| compound | space group | case | functional | result | lab value |
|---|---|---|---|---|---|
| Hf₃AlB₈ | P6/mmm, No. 191 | spin-orbit: if heavy | the bands' velocities (r2SCAN, with PBEsol's spin-orbit correction) | plasma frequency ωp (r²SCAN, with any spin-orbit correction) 3.95 eV | - |
| BaSr₂Ca₂Ge₂N₆ | C2/m, No. 12 | - | r2SCAN | modulus of rigidity 43 GPa; modulus of elasticity 110 GPa | - |
| olivine-type Mg₂SnSe₄ | - | temperature: 300 | Boltzmann equation in r2SCAN+rVV10 | BTE-calculated mean phonon thermal conductivity κph at 300 K using the r²SCAN functional 2.23 W/m·K; r2SCAN BTE phonon thermal conductivity κph in the direction of poorest heat conduction at 300 K 1.57 W/m·K; highest-to-lowest directional ratio of lattice thermal conductivity κl at 300 K obtained by solving the BTE with r2SCAN force constants 1.81; mode-averaged phonon linewidth normalized by frequency at 300 K in r2SCAN with van der Waals corrections 2.9 %; proportion of κ_lat due to interband phonon tunnelling at 300 K (r2SCAN with vdW interactions) 9.00 % | - |
| AlAsO₄ | Cmmm, No. 65 | - | HSE06 | volume 8.9 Å3/atom | AlAsO4 (P3121): volume 13.61 Å³/atom (173 K, diffraction) |
| Ag₂CdP₈ | P2₁/c, No. 14 | temperature: 300, bands: hse06, carriers: holes, doping: 19 | phonons at Γ and the response to a field (r2SCAN+rVV10) | low-frequency dielectric constant used as input to AMSET 16.5; effective energy of the polar optical phonons 10 meV | - |
| AgCl | P6₃/mmc, No. 194 | - | r2SCAN | mass per unit volume 5.53 g/cc; formation energy ΔEcp relative to the most competing phases 7 meV atom⁻¹; cohesive energy Ec 2.72 eV per atom | AgCl (Fm-3m): cohesive energy 545 kJ/mol (heats of formation); AgCl (chlorargyrite, rock salt, Fm-3m): density 5.571 g/cm³ (299 K, X-ray diffraction) |
| Zn2SnON2 | I-4m2 | temperature: 300, grain: 20 | HSE06 | HSE06 κph(300 K) along the crystallographic c axis from the Peierls–Boltzmann equation 39.87 W/m·K | - |
| ordered In₂Te₃.₅Se₁.₅ | Pm, No. 6 | - | r2SCAN+rVV10 | enthalpy of formation -0.38 eV per atom | - |
| ZnBe₂S₃ | Fdd2, No. 43 | - | r2SCAN | calculated band-gap energy 3.57 eV | - |
| SrIn2P2 | P63/mmc | - | r2SCAN+rVV10 | calculated band-gap energy 0.79 eV | - |
| TiBeSi | P-6m2, No. 187 | - | r2SCAN | 300 K resistivity of 8-nm-wide square nanowires calculated with the r²SCAN functional 31.5 μΩ·cm | - |
| Hf₄NH₅ | R-3m, No. 166 | - | r2SCAN | B0 174 GPa | - |
| Mg₃BiN | Pm-3m, No. 221 | - | r2SCAN | net magnetic moment μ 0.00 μB/atom | - |
| Hg3ZnS4 | I-42m | - | r2SCAN | enthalpy of formation -0.40 eV per atom | - |
| Ra3La(BO3)3 | R-3 | temperature: 300 | Boltzmann equation in r2SCAN | Tr(κL)/3 (r2SCAN, T = 300 K) 0.94 W/m·K; r2SCAN BTE phonon thermal conductivity κph in the direction of poorest heat conduction at 300 K 0.90 W/m·K; highest-to-lowest directional ratio of lattice thermal conductivity κl at 300 K obtained by solving the BTE with r2SCAN force constants 1.12; mean phonon Γ/ω at 300 K (r2SCAN BTE) 4.94 %; off-diagonal share of the lattice thermal conductivity at 300 K from r2SCAN Boltzmann transport 30.88 % | - |
| FePtSb₅As | C2/m, No. 12 | - | r2SCAN | B0 98 GPa | - |